{"formula": "Pb₄SSe₂Te", "sg": "Cmmm", "xc": "DFT (r2SCAN)", "remark": "doubtful", "CBM effective mass [m₀]": 0.15}
{"formula": "LaMnCo₂", "sg": "R3̄m", "xc": "DFT-PBEsol", "electronic density of states near the Fermi level (within about 0.2 eV) [states/eV per atom]": 0.995, "mean Fermi speed [10⁵ m/s]": 2.233, "spin polarisation near the Fermi level [%]": -40.74, "shear modulus (VRH average) [GPa]": 36.09, "Hill-averaged Young's modulus [GPa]": 96.38, "C11 [GPa]": 189.1}
{"formula": "L12 AuPd₃", "xc": "hybrid DFT (HSE06)", "remark": "without LO-TO splitting", "maximum zone-center phonon frequency (no LO-TO splitting) [cm^-1]": 200}
{"formula": "CsNbO3", "sg": "P4mm", "xc": "DFT (r2SCAN)", "theoretical bandgap [eV]": 2.04}
{"formula": "MgZr₂Sn", "sg": "I4/mmm", "xc": "MACE-MPA-0 (machine-learned potential)", "atomic volume [A^3/atom]": 21.7}
{"formula": "LaPtAu2", "sg": "I4/mmm", "xc": "DFT-PBEsol", "remark": "without LO-TO splitting", "maximum zone-center phonon frequency (no LO-TO splitting) [cm^-1]": 152}
{"formula": "KAgZrF₆", "sg": "P312", "case": "P = 10 GPa", "xc": "WC", "theoretical bandgap [eV]": 2.91}
{"formula": "Sn₄S₆TeSe", "sg": "Cm", "xc": "optB86b-vdW", "theoretical bandgap [eV]": 0.00}
{"formula": "MgSbO₂F", "sg": "P2₁/m", "case": "under uniaxial strain of +2% in the [001] direction, other dimensions fixed", "xc": "DFT (LDA)", "strain energy [meV atom⁻¹]": 1.999, "longitudinal stress in uniaxial tension (+) or compression (−) [GPa]": 2.991}
{"formula": "Cd₂Si₂P₃As", "sg": "C2", "xc": "r2SCAN+D4", "hole effective mass (harmonic mean over directions) [m₀]": 0.259}
{"formula": "HfTiSi", "sg": "I4/mmm", "xc": "DFT-PBEsol", "lowest ω_opt(Γ) (< 0 if imaginary) [cm^-1]": 105.9, "basal-plane resistivity due to electron-phonon scattering at 300 K [μΩ-cm]": 31.99, "c-axis ρ_e-ph at 300 K [μΩ-cm]": 32.65, "electron-phonon coupling constant λ": 0.511, "electronic MFP λ_e (T = 300 K) [nm]": 3.769}
{"formula": "Cd₄SnGeO₈", "sg": "C2/m", "case": "+1.5% biaxial strain parallel to (010), zero out-of-plane strain", "xc": "DFT (LDA)", "remark": "doubtful: the gap is so narrow that the bands may be crossed or inverted", "theoretical bandgap [eV]": 0.07}
{"formula": "zinc-blende HgSe", "sg": "F-43m", "xc": "DFT-PBEsol", "atomic volume [A^3/atom]": 28.8, "experiment": "volume 28.07 Å³/atom (diffraction)"}
{"formula": "Zr₄NiCu", "sg": "Cmmm", "xc": "AM05", "electronic density of states near the Fermi level (within about 0.2 eV) [states/eV per atom]": 0.792}
{"formula": "HfNb₂TaC₄", "sg": "P2/m", "xc": "HSEsol", "atomic volume [A^3/atom]": 11.2}
{"formula": "chalcopyrite beryllium silicon nitride", "case": "P = 2.5 GPa", "xc": "PET-OMat-S (machine-learned potential)", "average lattice thermal conductivity at 300 K [W/(m·K)]": 169.9, "300 K lattice thermal conductivity (LTC) transverse to the c axis [W/(m·K)]": 162.4, "lattice thermal conductivity in the c direction at 300 K [W/(m·K)]": 184.7, "average κ_L at 300 K (isotopically pure) [W/(m·K)]": 177.7}
{"formula": "Hf₅Cr", "sg": "P4/mmm", "xc": "DFT-PBEsol", "remark": "without LO-TO splitting", "maximum zone-center phonon frequency (no LO-TO splitting) [cm^-1]": 186}
{"formula": "Mg₄RhAg", "sg": "P4/mmm", "case": "P = 1.5 GPa", "xc": "hybrid DFT (HSE06)", "electronic density of states near the Fermi level (within about 0.2 eV) [states/eV per atom]": 0.224}
{"formula": "Ti₈Fe₂ZnCd", "sg": "I4/mmm", "case": "under uniaxial strain of +1.5% in the [001] direction, other dimensions fixed", "xc": "HISS", "theoretical bandgap [eV]": 0.00}
{"formula": "Ti₂SiC MAX phase", "xc": "DFT (r2SCAN)", "atomic volume [A^3/atom]": 12.9}
{"formula": "B₇N₄P₃", "sg": "I4̄m2", "xc": "DFT (r2SCAN)", "lattice parameter a [Å]": 2.851, "unit cell dimension c [Å]": 28.06, "density [g cm⁻³]": 3.270, "average distance from each atom to its closest neighbor [Å]": 1.730}
{"formula": "Ti₃Cu₂", "sg": "I4/mmm", "case": "P = 4 GPa", "xc": "SOGGA11", "atomic volume [A^3/atom]": 15.4}
{"formula": "copper aluminum selenide", "sg": "P4₂/m", "xc": "DFT-PBEsol", "formation enthalpy [eV per atom]": -0.47}
{"formula": "VZn₂", "sg": "P6/mmm", "case": "in the unit cell of VCu₂", "xc": "DFT-PBEsol", "electronic density of states near the Fermi level (within about 0.2 eV) [states/eV per atom]": 0.943, "mean Fermi speed [10⁵ m/s]": 3.404, "spin polarisation near the Fermi level [%]": 25.60, "maximum local spin moment [μ_B]": 0.878, "free-carrier plasma energy averaged over all directions [eV]": 5.646, "basal-plane Drude plasma energy ħω_p [eV]": 4.309}
{"formula": "Pd₇Ir", "sg": "Fm3̄m", "xc": "MACE-MPA-0 (machine-learned potential)", "lowest ω_opt(Γ) (< 0 if imaginary) [cm^-1]": 87.53}
{"formula": "Fe₂Co₃", "sg": "I4/mmm", "xc": "hybrid DFT (HSE06)", "electronic density of states near the Fermi level (within about 0.2 eV) [states/eV per atom]": 0.219, "spin polarisation near the Fermi level [%]": 0.24, "maximum local spin moment [μ_B]": 3.202}
{"formula": "LaMoN3", "sg": "Ama2", "xc": "SCAN", "remark": "doubtful: it includes the strain energy of another functional's geometry", "formation enthalpy [eV per atom]": -1.13}
{"formula": "V5Fe", "sg": "Cmmm", "xc": "hybrid DFT (HSE06)", "remark": "without LO-TO splitting", "maximum zone-center phonon frequency (no LO-TO splitting) [cm^-1]": 344}
{"formula": "Sr₂CuPdCl₈", "sg": "Fmmm", "xc": "revTPSS", "remark": "not the ground state", "maximum local spin moment [μ_B]": 0.530}
{"formula": "Ag4RhNi", "sg": "I422", "xc": "hybrid DFT (HSE06)", "atomic volume [A^3/atom]": 17.0}
{"formula": "t-zirconium(IV) oxide", "case": "+1% equibiaxial strain in (100)", "xc": "evGW0@PBEsol", "theoretical E_g^dir [eV]": 6.058, "experiment": "ZrO2 (tetragonal, P42/nmc): smallest direct gap 5.87 eV (film, nanostructure, 5 nm layers in Al2O3 nanolaminate, Al2O3 absorption subtracted, optical transmission and reflection)"}
{"formula": "ordered Si₀.₁₂₅Ge₀.₈₇₅", "sg": "P3m1", "xc": "DFT-PBEsol", "remark": "without LO-TO splitting", "maximum zone-center phonon frequency (no LO-TO splitting) [cm^-1]": 388}